1. ordered ZrPdAgIn0.5Al0.5 (No. 115), tin on the indium site (SnIn), 1/4 substitution: DFT-PBEsol density of states within about 0.4 eV of the Fermi energy 0.381 states/eV per atom
2. CsY2Br7 (Cmmm): DFT-PBEsol atomic volume 35.0 Å^3/atom
3. MgV2O4 (I41/amd): DFT (LDA) density of states within about 0.4 eV of the Fermi energy 0.674 states/eV per atom, largest local magnetic moment (spin contribution) 1.760 μ_B; vs expt.: ordered moment = 0.7 μB (for V, neutron diffraction)
4. CrBaS2(100) (No. 129), slab thickness = 6.8 Å: DFT-HSE06 valence band maximum below the vacuum level 3.65 eV
5. BiSnAu2In(001) (No. 12), slab thickness = 8.1 Å: DFT-PBEsol vacuum work function 4.04 eV
6. Al2SSe2 (I41md), Te substituting for S, 1 in 6: DFT-HSE06 energy of substitution 0.90 eV
7. AgAuMg2Ba(100) (No. 107), slab thickness = 6.7 Å: DFT-r2SCAN surface energy γ 0.72 J m-2
8. Ca2RbCl5 (No. 71), neutral chlorine vacancy (VCl) (3-fold site), 32-atom supercell, elemental reference states: DFT-PBEsol formation enthalpy 4.43 eV
9. Pb5Sn7Au2Ni6 (No. 6): DFT-r2SCAN ρ 10.33 g/cc, mean NN distance 2.677 Å, cell parameter a 7.572 Å, b 4.344 Å, c 13.01 Å, conventional unit-cell parameter β 101.0 deg
10. ordered Hf0.5Zr1.5C (No. 164), nitrogen on the carbon site (NC) (next to 6 Zr), 1/12 substitution: SG4 (remark: doubtful: it includes the strain energy of another functional's geometry) energy of substitution -2.03 eV
11. Ti2ZrHf3Ge3 (No. 38): MACE-MPA-0 (machine-learned potential) heat of formation -0.66 eV per atom
12. InZr4C2Se (No. 187), neutral zirconium vacancy (VZr) (site 1 of 2), supercell of 32 atoms: DFT-HSE06 density of states within about 0.4 eV of the Fermi energy 0.248 states/eV per atom
13. Ba2Pt4Ga3Sn (P-4m2), neutral Sn-on-Pt antisite (site 2 of 3), 30-atom cell, from the pure elements: DFT-r2SCAN formation enthalpy 1.21 eV
14. Heusler AlCo2Ta, vanadium on the tantalum site, 1/8 substitution: DFT-r2SCAN cell parameter a 5.898 Å, average distance from the dopant site to its 8 nearest neighbors 2.513 Å, atomic volume change ΔΩ/Ω0 -1.179 %
15. Al9MoWTi (No. 42), neutral aluminum vacancy (VAl) (next to 8 Al, 1 Mo, 1 Ti and 2 W), supercell of 36 atoms: optB88-vdW density of states within about 0.4 eV of the Fermi energy 0.264 states/eV per atom
16. Mo2VNbSe6Te2 (No. 44): TASK density of states within about 0.4 eV of the Fermi energy 0.234 states/eV per atom, spin polarization ratio near the Fermi energy 2.80 %, largest local magnetic moment (spin contribution) 1.746 μ_B